Computed values

Rb3Ho2YS6 (#12) by r2SCAN+rVV10 → volume 26.7 Å³/atom
La6SbAs3Te2 (#12) by r2SCAN+rVV10 → volume 31.6 Å³/atom
BaAu2S2 (#141) by r2SCAN+rVV10 → volume 26.3 Å³/atom; vs expt.: volume 26.10 Å³/atom (293 K, diffraction)
Ca2La2Y (#164) by r2SCAN → volume 39.4 Å³/atom
K3BAs2 (C2/c) by r2SCAN+rVV10 → volume 30.3 Å³/atom
Na4EuSi2Se6 (#5) by r2SCAN+rVV10 → volume 24.6 Å³/atom
C17H13ClFNO3 (#2) by r2SCAN+rVV10 → volume 10.1 Å³/atom
Y3Zr2N4 (P-3m1) by r2SCAN+rVV10 → volume 15.1 Å³/atom
TmFe2B2 (I4/mmm) by r2SCAN → volume 11.2 Å³/atom
CrNi6Al (P4/mmm) by r2SCAN → volume 10.9 Å³/atom
Sr2Ag3AlSn4 (#115) by r2SCAN → volume 25.3 Å³/atom
SrAg3F12 (R-3c) by r2SCAN → volume 13.6 Å³/atom
KH2PO4 (#14) by r2SCAN → volume 12.0 Å³/atom; vs expt.: KH2PO4 (Fdd2): volume 11.85 Å³/atom (diffraction)
Cu(O2)F (#20) by r2SCAN+rVV10 → volume 10.2 Å³/atom
NdGaGe2O7 (#14) by r2SCAN → volume 12.4 Å³/atom; vs expt.: volume 12.31 Å³/atom (diffraction)
Sr3LaCr2O8 (#38) by r2SCAN+U → volume 13.1 Å³/atom